Calculated properties

Compound & Symmetry & Case & Functional & Calculated electronic band gap [eV] & experiment \\
\hline
orthorhombic AgMgGaSe3 & C2221, No. 20 & - & HSE & 1.99 & - \\
wurtzite ZnO & P63mc & - & an optimally tuned hybrid with spin-orbit coupling & 3.22 & band gap 3.35 eV (hexagonal) \\
monoclinic GeSiON2 & Cm, No. 8 & - & evGW0 & 6.42 & - \\
zincospiroffite (Zn2Te3O8) & - & - & HSE06+D3 & 4.79 & band gap 3.75 eV (single crystal, optical absorption) \\
trigonal Mg4Mo2O9 & P-3c1, No. 165 & - & HSE & 1.44 & - \\
tetragonal BaLa2Sc2O7 & I4/mmm, No. 139 & - & HSE & 4.91 & - \\
monoclinic LiZnBO3 & Cc, No. 9 & - & DD-RSH-CAM with spin-orbit coupling & 7.86 & - \\
orthorhombic Pu2Pt3 & Cmce, No. 64 & - & r²SCAN & 0.00 & - \\
cubic BeTe & F-43m, No. 216 & - & DD-RSH-CAM with spin-orbit coupling & 2.63 & band gap 2.8 eV (indirect) \\
K2TiO3 & Cmcm & - & HSE & 5.28 & - \\
orthorhombic CsB3O5 & P212121, No. 19 & - & HSE & 7.21 & optical gap 7.42 eV (absorption edge) \\
cubic Cs3VSe4 & I-43m, No. 217 & - & G0W0 with spin-orbit coupling & 2.99 & - \\
tetragonal K2HgSnSe4 & I-42m, No. 121 & start: r²SCAN & GW (G0W0@r2SCAN) & 2.86 & K2HgSnSe4 (tetragonal): band gap 2.01 eV \\
RbYTe2 & P63/mmc & - & an optimally tuned hybrid with spin-orbit coupling & 2.38 & - \\
orthorhombic InTe3 & Cmcm, No. 63 & - & HSE & 0.00 & - \\
cubic Sr7CaSn8F48 & Fm-3m, No. 225 & - & r2SCAN0 & 9.59 & - \\